Calculated properties

Gd2CuO4 in I4/mmm, no. 139 by RPBE -> mean atomic volume 13.5 Å^3/atom; vs observed: volume 12.85 Å³/atom (diffraction)
EuSe2 in I4/mcm by optB88-vdW -> mean atomic volume 25.9 Å^3/atom
HfAu in P4/nmm by revPBE+D3 -> mean atomic volume 18.8 Å^3/atom
Ag3CuS2 in I41/amd by PBE -> mean atomic volume 19.2 Å^3/atom; vs observed: volume 18.41 Å³/atom (diffraction)
Pb3Bi(PO4)3 in Cc by PBE0 -> mean atomic volume 15.1 Å^3/atom
Mn2Mo3O8 in P63mc, no. 186 by rev-vdW-DF2 -> mean atomic volume 11.4 Å^3/atom; vs observed: volume 11.48 Å³/atom (293 K, diffraction)
delafossite CuAlO2 in R-3m, no. 166 by revPBE+D3 -> mean atomic volume 9.9 Å^3/atom; vs observed: volume 10.04 Å³/atom (diffraction)
Li2Pt3B in P4332 by HSEsol -> mean atomic volume 12.7 Å^3/atom; vs observed: volume 12.84 Å³/atom (diffraction)
α-MnMoO4 in C2/m by PBEsol -> mean atomic volume 13.7 Å^3/atom; vs observed: volume 14.23 Å³/atom (diffraction)
chalcopyrite LiGaTe2 in I-42d by vdW-DF2 -> mean atomic volume 33.1 Å^3/atom
pyrite-type OsS2 in Pa-3, no. 205 by PBE -> mean atomic volume 15.1 Å^3/atom; vs observed: volume 14.79 Å³/atom (diffraction)
B3 BeSe by RPBE -> mean atomic volume 17.8 Å^3/atom
Cu2O(SO4) in C2/m by BEEF-vdW -> mean atomic volume 12.8 Å^3/atom; vs observed: volume 11.94 Å³/atom (diffraction)
Th2S3 in Pnma, no. 62 by OFR2 -> mean atomic volume 22.8 Å^3/atom; vs observed: volume 23.61 Å³/atom (diffraction)
Eu9MgB20O41S2 in P63/m by r²SCAN+rVV10 -> mean atomic volume 10.1 Å^3/atom
Cs2HgCl4 in Pnma, no. 62 by vdW-DF2 -> mean atomic volume 38.1 Å^3/atom; vs observed: volume 35.38 Å³/atom (diffraction)
K2EuGeSe5 in P21/c, no. 14 by rev-vdW-DF2 -> mean atomic volume 28.7 Å^3/atom; vs observed: volume 29.22 Å³/atom (167 K, diffraction)
wurtzite CdS in P63mc, no. 186 by PBE -> mean atomic volume 26.0 Å^3/atom; vs observed: volume 25.12 Å³/atom (diffraction)
Na3MoO4Cl in P4/nmm, no. 129 by PBEsol -> mean atomic volume 16.5 Å^3/atom; vs observed: volume 16.66 Å³/atom (296 K, diffraction)
NaOsO3 in Pnma, no. 62 by HSE06 -> mean atomic volume 10.8 Å^3/atom
A15 Nb3Sn by rVV10 -> mean atomic volume 19.2 Å^3/atom; vs observed: volume 18.42 Å³/atom (diffraction)
Na2SrGeS4 in R3c, no. 161 by HSE06 -> mean atomic volume 23.6 Å^3/atom; vs observed: volume 23.15 Å³/atom (296 K, diffraction)
Hf2Au in I4/mmm, no. 139 by PBEsol -> mean atomic volume 19.8 Å^3/atom; vs observed: volume 20.19 Å³/atom (diffraction)
L21 Ni2HfAl by PBE -> mean atomic volume 14.2 Å^3/atom
Tl3PS4 in Pnma by vdW-DF2 -> mean atomic volume 30.9 Å^3/atom; vs observed: volume 26.53 Å³/atom (diffraction)
epsilon-FeSi by AM05 -> mean atomic volume 10.6 Å^3/atom
α-GeS by rev-vdW-DF2 -> mean atomic volume 20.9 Å^3/atom; vs observed: volume 20.48 Å³/atom (diffraction)
C15 ScAl2 by r²SCAN+D4 -> mean atomic volume 17.8 Å^3/atom
2H-SnS2 in P-3m1 by r²SCAN+rVV10 -> mean atomic volume 23.1 Å^3/atom
thenardite-type Ag2SO4 by r²SCAN+D4 -> mean atomic volume 13.5 Å^3/atom; vs observed: volume 13.40 Å³/atom (diffraction)
D022 TiAl3 in I4/mmm, no. 139 by r²SCAN+D3 -> mean atomic volume 15.4 Å^3/atom
Ni3B in Pnma by BEEF-vdW -> mean atomic volume 9.6 Å^3/atom; vs observed: volume 9.48 Å³/atom (293 K, diffraction)